Computed values

Calculations on thallium bismuth sulfide (TlBiS2) (P6_3/mmc) with r2SCAN yield a cell volume per atom of 27.3 Å³ per atom. When TlBiS2 (R-3m) is measured, the volume is 26.59 Å³/atom (295 K, diffraction).